Computed values

[DFT-PBEsol] Mo2SSe2Te, Sb substituting for Te in a sheet, 12.5% Sb: total spin magnetic moment of the cell = 1 Bohr magnetons, largest on-site spin moment = 0.180 Bohr magnetons
[BEEF-vdW] ZnTe in F-43m, C substituting for Zn, 1 in 16: energy of substitution = 5.3 eV
[r²SCAN+SOC] ordered Hf0.5Ti1.5CN(110) slab in P4mm, no. 99, 4.4 Å slab: work function φ = 2.9 eV
[SCAN+rVV10] AgIn5Te8 (silver indium telluride) in P-42m, no. 111: computed widest gap in the density of states around EF = 0.556 eV, computed occupied-unoccupied gap = 0.556 eV; vs measured: band gap = 1.11 eV (optical)
[DFT-PBEsol] CaPb intermetallic in P4/mmm, no. 123, (110) surface plane, 5.0 Å slab: γ_surf = 0.5 J/m2
[DFT-PBEsol] CaGa3Al intermetallic in I4mm, no. 107, (100) surface plane, 10.8 Å slab: DOS within ~0.2 eV of EF = 0.346 states/eV per atom
[optB88-vdW] Cr5Te4Se4 in C2/m, Br substituting for Te, 1 in 8: DOS within ~0.4 eV of EF = 0.350 states/eV per atom, electron spin polarization in an energy window around EF = 80.11 %, total spin magnetic moment of the cell = 29.09 Bohr magnetons, largest on-site spin moment = 3.265 Bohr magnetons
[DFT-PBEsol] UNi2Al3 in Cmmm, neutral Al vacancy (site 1 of 2), 36-atom cell: average outward displacement of the defect's nearest neighbors = -0.133 Å, greatest distance moved by any host atom = 0.316 Å
[DFT-PBEsol] Ru3GeSi2 in P4/mmm, no. 123, neutral ruthenium-site vacancy (VRu) (14-fold site), 24-atom cell, chemical potentials of the pure elements: defect formation energy = 2.0 eV
[hybrid DFT (HSE06)] Ge in P43212, (100) surface, 8.9 Å film, hydrogen-capped: computed bandgap energy = 1.7 eV
[BEEF-vdW] ordered Hf0.5Ti1.5BiP(11-20) slab in P3m1, no. 156, 7.3 Å slab (remark: doubtful: it includes the strain energy of another functional's geometry): γ_surf = 1.4 J/m2
[DFT-PBEsol] FeCo6Ni2 in Immm, (001) surface, 10.5 Å film: DOS within ~0.2 eV of EF = 1.193 states/eV per atom, electron spin polarization in an energy window around EF = -68.92 %, largest on-site spin moment = 2.436 Bohr magnetons